Benchmark for Cs3Ba4(CO3)3F5 (P63mc)

Volume. Calculations give 18.23 Å³/atom with r²SCAN. Experiment gives 18.22 Å³/atom (293 K, diffraction).